Computed values

DFT (r2SCAN) run on KAlSnO4 (space group P31c) finished: computed band gap = 3.34 eV
SevenNet-l3i5 (machine-learned potential) run on rammelsbergite (nickel diarsenide) finished: volume = 16.7 Å³ per atom [experimental value: volume 16.29 Å³/atom (diffraction)]